Computed values

GGA-PBEsol run on 2H-zinc selenide, +1% uniaxial strain along [11-20] finished: volume = 22.5 Å³ per atom [experiment: unstrained ZnSe (P63mc): volume = 22.39 Å³/atom (diffraction)]